Compound  Space group  System  observed  Theory  Remark  Result
InIr2Y2  Immm  -  -  PET-OMAD-S (machine-learned potential)  without LO-TO splitting  top optical phonon 191 cm⁻¹
La4Ba3Se9  R3  -  -  PBEsol  -  energy of formation -1.95 eV per atom
MnP-type NiSi  Pnma  -  volume = 12.10 Å³/atom (diffraction)  r²SCAN+rVV10  -  volume 11.8 Å³ per atom
CuLaAs  P-6m2  -  -  SevenNet-0 (machine-learned potential)  -  shear modulus (Hill average) 22.06 GPa; Young's modulus (Hill average) 60.81 GPa; Poisson's ratio (Hill average) 0.378; longitudinal speed of sound in a polycrystal 4.000 km/s; transverse speed of sound in a polycrystal 1.769 km/s; elastic Debye temperature 212.8 K
ZnN6  C2  -  ZnN6 (phase not stated): formation enthalpy = 50.8 kcal/mol  r²SCAN  doubtful: two programs disagree under PBEsol  energy of formation 0.40 eV per atom
V4ZrHf3Ge4  I4mm  -  -  r²SCAN  -  density 9.396 g/cm³; mean distance to the nearest neighbour 2.632 Å; lattice constant a 5.219 Å; lattice constant c 14.54 Å; mean distance from Hf to its 5 nearest neighbours 2.756 Å; mean distance from Zr to its 5 nearest neighbours 2.757 Å
CaAs2O6  C2/m  -  -  r²SCAN  -  volume 14.7 Å³ per atom
Al5P3BiSb  R3m  under +3.6% shear between [1-100] and [0001]  -  PBEsol  -  density of states within about 0.2 eV of the Fermi level 0.094 states/eV per atom; energy relative to the unstrained cell 2.575 meV/atom; shear stress 0.930 GPa
YSCl  Pmmn  -  -  HSE06+D3  -  lattice constant a 3.994 Å; lattice constant b 5.332 Å; lattice constant c 7.670 Å; density 3.180 g/cm³; mean distance to the nearest neighbour 2.671 Å; mean distance from S to its 4 nearest neighbours 2.721 Å
Ge8SiC  Imm2  -  -  PET-OMAD-S (machine-learned potential)  -  volume 20.0 Å³ per atom
VCsAs2  Fd-3m  -  -  r²SCAN  -  lowest optical phonon at the zone centre (negative if imaginary) 19.29 cm⁻¹
MgYZr2C  P4/mmm  -  -  MS-B86bl  -  density of states within about 0.2 eV of the Fermi level 0.677 states/eV per atom
BiSn3Al2Au4Sb2  I-42m  with the lattice vectors of Au4In2Sn3BiSb2  -  r²SCAN  -  density of states within about 0.4 eV of the Fermi level 0.395 states/eV per atom
Nb2SrBaO6  Fm-3m  at 2.5 GPa  -  r²SCAN  without LO-TO splitting  top optical phonon 737 cm⁻¹
AuSrH3  R3m  -  -  HSE12s  -  volume 14.6 Å³ per atom
K3SeH  Pm-3m  -  -  rSCAN  -  volume 26.9 Å³ per atom
V2CdMgO7  C2  -  -  HSE03  -  computed band gap 3.95 eV
AlAu6Zr  P4/mmm  -  -  EAM (force field)  doubtful: it relaxed to a cell whose proportions differ from the given one's by over 8%  bulk modulus 125 GPa
AlCoMn2  F-43m  uniaxial ε_[001] = +1%, ε_⊥ = 0  -  r²SCAN  -  mean distance to the nearest neighbour 2.566 Å; shortest distance from Al to its first shell of neighbours 2.566 Å; longest distance from Al to its first shell of neighbours 2.566 Å
AlOsMoLi  F-43m  (001) in-plane biaxial strain of +1.2%  -  r²SCAN  without LO-TO splitting  top optical phonon 471 cm⁻¹
In2TlKCl4  P2/m  -  -  vdW-DF2  -  volume 35.3 Å³ per atom
TaCu2Al  Cmmm  -  -  vdW-DF3-opt1  -  volume 13.6 Å³ per atom
Ti3Ag  Pm-3n  -3% biaxial strain in the (001) plane  unstrained Ti3Ag (P4/mmm): volume = 17.31 Å³/atom (diffraction)  PET-OMat-S (machine-learned potential)  -  volume 16.3 Å³ per atom
Hf3Ba3Sb2P4  P-1  -  -  SevenNet-l3i5 (machine-learned potential)  -  shear modulus (Hill average) 30.88 GPa; Young's modulus (Hill average) 79.72 GPa; highest zone-centre vibration of the computed cell 303.4 cm⁻¹; energy of mixing from BaHfP2 and BaHfSb2 in the R-3m structure -11.73 meV/atom; Poisson's ratio (Hill average) 0.291; longitudinal speed of sound in a polycrystal 3.959 km/s